Calculations on Te substituting for Br (site 2 of 2) in Tl2InBiBr6 (R3) (1 in 18) with r2SCAN meta-GGA yield a lattice constant a of 8.078 Å, a lattice constant c of 20.50 Å, a mean distance from the doped site to its 4 nearest neighbours of 3.146 Å and a change in volume per atom of -2.331 %.
With r2SCAN+rVV10, we obtain for Ca2MnI6 (P-31m) a lattice constant a of 7.544 Å, a lattice constant c of 6.957 Å, a density of 4.342 g/cm³, a mean distance to the nearest neighbour of 2.976 Å and a mean spacing of the layers of 6.957 Å.
With GGA-PBEsol, we obtain for K2MgC2O6 (R-3m) a lattice constant a of 5.152 Å and a lattice constant c of 17.22 Å. In the lab, K2MgC2O6 (R-3m) shows a = 5.155, c = 17.31 Å (298 K, synchrotron powder XRD).
With r2SCAN+D3(BJ), we obtain for In2Se5 (P1) a lattice constant a of 4.096 Å, a lattice constant b of 8.040 Å and a lattice constant c of 12.26 Å.
With r2SCAN meta-GGA, we obtain for a N_{O} center (next to 2 Nb) in NaBa3Nb2O9 (P-3m1) (substitution level 1/18) a lattice constant a of 5.920 Å, a lattice constant c of 7.284 Å, a mean distance from the doped site to its 2 nearest neighbours of 2.211 Å and a change in volume per atom of 1.068 %.
Calculations on Ta2W3Mo2 (C2/m) with r2SCAN meta-GGA yield a lattice constant a of 4.543 Å, a lattice constant b of 3.188 Å and a lattice constant c of 15.95 Å.
With r2SCAN meta-GGA, we obtain for an Al_{Ni} center in WCoNi2 (I4/mmm) (substitution level 1/18) a lattice constant a of 3.498 Å, a lattice constant c of 7.574 Å, a mean distance from the doped site to its 12 nearest neighbours of 2.562 Å and a change in volume per atom of 0.924 %.
Calculations on a Ti_{Hf} center in HfNi2B2 (I4/mmm) (substitution level 1/5) with r2SCAN meta-GGA yield a lattice constant a of 3.388 Å, a lattice constant c of 8.676 Å, a mean distance from the doped site to its 16 nearest neighbours of 2.633 Å and a change in volume per atom of -1.385 %.
With r2SCAN meta-GGA, we obtain for a Ru_{Nb} center in tetragonal KNbO3 (substitution level 1/8) a lattice constant a of 3.967 Å, a lattice constant c of 4.067 Å, a mean distance from the doped site to its 6 nearest neighbours of 1.972 Å and a change in volume per atom of -1.373 %.
Calculations on vanadium at the Au position in A15 Ta3Au (25% V doping) with r2SCAN meta-GGA yield a lattice constant a of 5.201 Å, a mean distance from the doped site to its 12 nearest neighbours of 2.817 Å and a change in volume per atom of -0.549 %.
With r2SCAN meta-GGA, we obtain for a Ga_{In} center in PdNi4In (F-43m) (substitution level 1/4) a lattice constant a of 6.682 Å, a mean distance from the doped site to its 16 nearest neighbours of 2.772 Å and a change in volume per atom of -1.431 %.
With HSE06+D3, we obtain for an Al_{In} center (site 2 of 2) in gamma-InSe (R3m) (7.14% Al doping) a lattice constant a of 4.006 Å, a lattice constant c of 25.70 Å, a mean distance from the doped site to its 4 nearest neighbours of 2.496 Å and a change in volume per atom of -1.024 %.
With r2SCAN meta-GGA, we obtain for a Ti_{Al} center in A15 Mo3Al (substitution level 1/8) a lattice constant a of 4.956 Å, a mean distance from the doped site to its 12 nearest neighbours of 2.783 Å and a change in volume per atom of 0.605 %.
Calculations on NaMoIn2F6 (P4/mmm) with r2SCAN meta-GGA yield a lattice constant a of 6.101 Å, a lattice constant c of 4.264 Å, a density of 4.839 g/cm³, a mean distance to the nearest neighbour of 2.263 Å and a mean distance from Mo to its 6 nearest neighbours of 2.066 Å.
Calculations on Au2Cu3Zn3 (Pmmm) with r2SCAN meta-GGA yield a lattice constant a of 3.796 Å, a lattice constant b of 3.865 Å and a lattice constant c of 7.537 Å.
With r2SCAN meta-GGA, we obtain for MgZrNi2 (P4/mmm) a lattice constant a of 4.446 Å, a lattice constant c of 3.044 Å, a density of 6.426 g/cm³, a mean distance to the nearest neighbour of 2.694 Å and a mean distance from Zr to its 14 nearest neighbours of 2.873 Å.
With r2SCAN meta-GGA, we obtain for a Ti_{Y} center in MgY2Sn9 (P4/mmm) (substitution level 1/4) a lattice constant a of 4.648 Å, a lattice constant c of 14.10 Å, a mean distance from the doped site to its 12 nearest neighbours of 3.294 Å and a change in volume per atom of -1.472 %.
Calculations on an As_{S} center (site 1 of 7) in ordered Mg0.25Zn0.75S0.875Se0.125 (Pm) (substitution level 1/14) with r2SCAN meta-GGA yield a lattice constant a of 6.671 Å, a lattice constant b of 3.895 Å, a lattice constant c of 12.87 Å, a mean distance from the doped site to its 4 nearest neighbours of 2.458 Å and a change in volume per atom of 0.883 %.
With GGA-PBEsol, we obtain for a Sb_{Ge} center in Mn2Co3Ge (P-3m1) (substitution level 1/6) a lattice constant a of 4.010 Å, a lattice constant c of 9.850 Å, a mean distance from the doped site to its 8 nearest neighbours of 2.517 Å and a change in volume per atom of 1.720 %.
Calculations on BaGaP2O8 (P-3) with r2SCAN meta-GGA yield a lattice constant a of 4.961 Å and a lattice constant c of 7.460 Å.
Calculations on a N_{O} center in LiH2OCl (Pmma) (substitution level 1/8) with r2SCAN meta-GGA yield a lattice constant a of 5.760 Å, a lattice constant b of 3.798 Å, a lattice constant c of 5.137 Å, a mean distance from the doped site to its 2 nearest neighbours of 1.025 Å and a change in volume per atom of 0.630 %.
With r2SCAN meta-GGA, we obtain for LaTa2Ge2C (P4/mmm) a lattice constant a of 4.312 Å, a lattice constant c of 5.870 Å, a density of 10.01 g/cm³, a mean distance to the nearest neighbour of 2.404 Å and a mean distance from Ge to its 5 nearest neighbours of 2.689 Å.
Calculations on an Al_{Pt} center in TiPtSi (Pnma) (substitution level 1/8) with r2SCAN meta-GGA yield a lattice constant a of 6.325 Å, a lattice constant b of 3.803 Å, a lattice constant c of 7.376 Å, a mean distance from the doped site to its 12 nearest neighbours of 2.741 Å and a change in volume per atom of 0.062 %.
Calculations on Ge2Si3C5 (Imm2) with r2SCAN meta-GGA yield a lattice constant a of 2.907 Å, a lattice constant b of 2.941 Å and a lattice constant c of 29.35 Å.
With r2SCAN meta-GGA, we obtain for a Hg_{Al} center (next to 1 As and 3 P) in ordered In0.5Al0.5P0.75As0.25 (P3m1) (substitution level 1/8) a lattice constant a of 4.059 Å, a lattice constant c of 13.42 Å, a mean distance from the doped site to its 4 nearest neighbours of 2.580 Å and a change in volume per atom of 1.088 %.
With r2SCAN meta-GGA, we obtain for Ag substituting for Ir in Ca2Ir2GaAl (C2/c) (1 in 8) a lattice constant a of 8.383 Å, a lattice constant b of 14.03 Å, a lattice constant c of 5.939 Å, a mean distance from the doped site to its 4 nearest neighbours of 2.690 Å and a change in volume per atom of 1.916 %.
With r2SCAN meta-GGA, we obtain for a Cs_{Ba} center (site 2 of 4) in Ba5CrN5 (C2/m) (substitution level 1/20) a lattice constant a of 10.66 Å, a lattice constant b of 11.84 Å, a lattice constant c of 9.437 Å, a mean distance from the doped site to its 7 nearest neighbours of 3.125 Å and a change in volume per atom of 1.288 %.
Calculations on a Sr_{K} center (12-fold site) in K8Na3Tl13 (R-3m) (substitution level 1/8) with r2SCAN meta-GGA yield a lattice constant a of 11.20 Å, a lattice constant c of 22.88 Å, a mean distance from the doped site to its 12 nearest neighbours of 3.717 Å and a change in volume per atom of -0.817 %.
Calculations on RbLi2BrCl2 (Immm) with HSE06 hybrid DFT yield a lattice constant a of 4.237 Å, a lattice constant b of 5.403 Å, a lattice constant c of 13.02 Å, a density of 2.787 g/cm³, a mean distance to the nearest neighbour of 2.614 Å and a mean distance from Cl to its 2 nearest neighbours of 2.416 Å.
Calculations on Nb2MnRu3 (P4/mmm) with GGA-PBEsol yield a lattice constant a of 3.133 Å, a lattice constant c of 9.029 Å, a density of 10.19 g/cm³, a mean distance to the nearest neighbour of 2.661 Å and a mean distance from Nb to its 14 nearest neighbours of 2.872 Å.
With r2SCAN meta-GGA, we obtain for a Ti_{Ta} center (site 1 of 2) in Ta4Nb3C7 (R-3m) (25% Ti doping) a lattice constant a of 3.150 Å, a lattice constant c of 53.99 Å, a mean distance from the doped site to its 6 nearest neighbours of 2.198 Å and a change in volume per atom of -1.159 %.
With r2SCAN meta-GGA, we obtain for a Te_{S} center in a sheet of InBiS (substitution level 1/12) a lattice constant a of 4.097 Å, a lattice constant b of 7.992 Å, a height between the outermost atoms of 3.664 Å, a mean distance from the doped site to its 3 nearest neighbours of 2.886 Å and a change in area per atom of 0.816 %.